Calculated properties

Task: estimate the DFT-r2SCAN result for Co$_{2}$Ni$_{2}$CuRu$_{2}$ (Pm).
Answer: density of states within about 0.4 eV of the Fermi level 1.053 states/eV per atom, spin polarisation near the Fermi level -27.60 % and largest spin moment on one atom 2.023 μB

Task: estimate the r²SCAN+rVV10 result for Sc7Si2Te2 (Imm2).
Answer: density of states within about 0.4 eV of the Fermi level 0.879 states/eV per atom

Q: What does rev-vdW-DF2 give for Ge substituting for Sn in Ca2Pt2Sn (C2/m) (1 in 6)?
A: The density of states within about 0.4 eV of the Fermi level is 0.458 states/eV per atom.

Task: estimate the HISS result for Y$_{8}$NSe$_{3}$S$_{3}$ (R-3m).
Answer: density of states within about 0.4 eV of the Fermi level 0.281 states/eV per atom

Q: What does r²SCAN+rVV10 give for a neutral niobium-on-cobalt antisite defect (next to 4 Co, 2 Cr and 6 Nb) in NbCrCo (Amm2) (36-atom supercell)?
A: The density of states within about 0.4 eV of the Fermi level is 1.124 states/eV per atom.

Q: What does DFT-PBEsol give for zinc incorporated on the aluminum sublattice in Y$_{2}$CoAl (P4/mmm) (substitution level 1/8)?
A: The density of states within about 0.4 eV of the Fermi level is 0.629 states/eV per atom, the spin polarisation near the Fermi level is -0.37 % and the largest spin moment on one atom is 0.868 μB.

Q: What does DFT (LDA) give for Ag2AlTe4Zn (C2)?
A: The density of states within about 0.4 eV of the Fermi level is 0.521 states/eV per atom.

Task: estimate the DFT-PBEsol result for a neutral hydrogen interstitial defect in BaCoTaO$_{5}$ (C2/c) (32-atom supercell).
Answer: density of states within about 0.4 eV of the Fermi level 0.311 states/eV per atom, spin polarisation near the Fermi level -98.55 %, net spin moment of the cell 15 μB and largest spin moment on one atom 2.656 μB

Task: estimate the DFT-HSE06 result for a neutral Zn-on-Zr antisite (site 2 of 3) in YZr5Zn6 (Immm) (24-atom cell).
Answer: density of states within about 0.4 eV of the Fermi level 0.454 states/eV per atom

Task: estimate the DFT-PBEsol result for Y$_{3}$IrO$_{7}$ (Cmcm).
Answer: density of states within about 0.4 eV of the Fermi level 0.393 states/eV per atom, spin polarisation near the Fermi level -31.87 % and largest spin moment on one atom 0.796 μB

Task: estimate the DFT-HSE06 result for ordered Sn$_{0.4}$Si$_{0.6}$ (Cm) (remark: doubtful: the average over energy may be far from the value at the Fermi level itself, and can even change the other way).
Answer: density of states within about 0.4 eV of the Fermi level 0.029 states/eV per atom

Task: estimate the HSEsol result for Sc substituting for Ta in TaNb4 (I4/m) (1 in 5).
Answer: density of states within about 0.4 eV of the Fermi level 1.098 states/eV per atom

Task: estimate the DFT-HSE06 result for osmium incorporated on the iron sublattice in filled skutterudite BaFe$_{4}$Sb$_{12}$ (substitution level 1/8).
Answer: density of states within about 0.4 eV of the Fermi level 0.207 states/eV per atom, spin polarisation near the Fermi level 51.54 %, net spin moment of the cell 16 μB and largest spin moment on one atom 3.146 μB

Q: What does DFT-HSE06 give for lead incorporated on the tin sublattice in Sr$_{2}$Ni$_{4}$SnAs$_{3}$ (P-4m2) (substitution level 1/4)?
A: The density of states within about 0.4 eV of the Fermi level is 0.431 states/eV per atom.

Q: What does BEEF-vdW give for silicon incorporated on the aluminum sublattice (site 1 of 2) in TiNbAl$_{2}$ (I-4m2) (substitution level 1/18)?
A: The density of states within about 0.4 eV of the Fermi level is 0.676 states/eV per atom.

Q: What does DFT-HSE06 give for tungsten incorporated on the silicon sublattice (next to 6 Co and 3 Ti) in TiCoSi (P31m) (substitution level 1/9)?
A: The density of states within about 0.4 eV of the Fermi level is 0.352 states/eV per atom.

Q: What does DFT (LDA) give for indium incorporated on the aluminum sublattice in Cr3Si-type Mo$_{3}$Al (substitution level 1/8)?
A: The density of states within about 0.4 eV of the Fermi level is 0.457 states/eV per atom.

Q: What does DFT-r2SCAN give for Zr$_{3}$C$_{2}$ (Immm)?
A: The density of states within about 0.4 eV of the Fermi level is 0.436 states/eV per atom, the shear modulus (Hill average) is 111.8 GPa, the Young's modulus (Hill average) is 273.6 GPa, the Poisson's ratio (Hill average) is 0.224, the longitudinal speed of sound in a polycrystal is 7.071 km/s and the transverse speed of sound in a polycrystal is 4.217 km/s.

Task: estimate the r²SCAN+SOC result for Sn substituting for Al (next to 6 Al and 6 Ga) in Ga2Al3 (R-3m) (1 in 21).
Answer: density of states within about 0.4 eV of the Fermi level 0.355 states/eV per atom

Q: What does r²SCAN+rVV10 give for cubic CuCr$_{2}$O$_{4}$?
A: The density of states within about 0.4 eV of the Fermi level is 0.474 states/eV per atom, the spin polarisation near the Fermi level is 99.77 % and the largest spin moment on one atom is 2.458 μB.
When CuCr2O4 (Fddd) is measured, the ordered moment is 2.61 μB (for Cr, 2 K, neutron powder diffraction).

Q: What does SOGGA give for Ti$_{3}$Nb$_{3}$Al$_{10}$ (Cmmm)?
A: The density of states within about 0.4 eV of the Fermi level is 0.552 states/eV per atom.

Task: estimate the DFT-r2SCAN result for a neutral oxygen-site vacancy in ScCu$_{6}$O$_{8}$ (Fm-3m) (30-atom supercell).
Answer: density of states within about 0.4 eV of the Fermi level 0.444 states/eV per atom

Task: estimate the optPBE-vdW result for lithium incorporated on the copper sublattice in GdAgCu$_{4}$ (F-43m) (substitution level 1/16).
Answer: density of states within about 0.4 eV of the Fermi level 0.515 states/eV per atom, spin polarisation near the Fermi level -16.99 %, net spin moment of the cell 28.72 μB and largest spin moment on one atom 6.806 μB

Q: What does DFT-PBEsol give for cadmium incorporated on the zinc sublattice in TiZnIn$_{2}$ (P4/mmm) (substitution level 1/8)?
A: The density of states within about 0.4 eV of the Fermi level is 0.422 states/eV per atom.

Task: estimate the DFT-PBEsol result for MgTi$_{5}$N$_{6}$ (C2/m).
Answer: density of states within about 0.4 eV of the Fermi level 0.307 states/eV per atom

Task: estimate the DFT-PBEsol result for aluminum incorporated on the molybdenum sublattice in MoP$_{2}$ (Cmc2$_{1}$) (substitution level 1/12).
Answer: density of states within about 0.4 eV of the Fermi level 0.225 states/eV per atom

Q: What does r²SCAN+rVV10 give for manganese incorporated on the germanium sublattice in L12 Fe$_{3}$Ge (substitution level 1/8) (remark: doubtful: the run may have ended in a false, metastable or unconverged electronic or spin state)?
A: The density of states within about 0.4 eV of the Fermi level is 0.492 states/eV per atom, the spin polarisation near the Fermi level is -14.27 %, the net spin moment of the cell is 65.51 μB and the largest spin moment on one atom is 3.604 μB.

Task: estimate the DFT-r2SCAN result for cadmium incorporated on the gallium sublattice in Co$_{5}$Ni$_{2}$Ga (Amm2) (substitution level 1/4).
Answer: density of states within about 0.4 eV of the Fermi level 0.799 states/eV per atom, spin polarisation near the Fermi level -61.44 %, net spin moment of the cell 39.52 μB and largest spin moment on one atom 1.979 μB

Task: estimate the HSE12 result for ZrWN (P4/nmm).
Answer: density of states within about 0.4 eV of the Fermi level 0.652 states/eV per atom

Task: estimate the BEEF-vdW result for Ta2MoWSi2C6 (Cm).
Answer: density of states within about 0.4 eV of the Fermi level 0.412 states/eV per atom and energy of mixing from TaMoSiC3 and TaWSiC3 in the P3m1 structure -2.093 meV/atom

Q: What does SOGGA give for molybdenum incorporated on the tungsten sublattice in WRh$_{3}$ (P6$_{3}$/mmc) (substitution level 1/6)?
A: The density of states within about 0.4 eV of the Fermi level is 0.723 states/eV per atom.

Q: What does DFT-PBEsol give for N substituting for C (next to 2 Hf and 4 Zr) in Hf5Zr2C7 (I4/mmm) (7.14% N)?
A: The density of states within about 0.4 eV of the Fermi level is 0.147 states/eV per atom.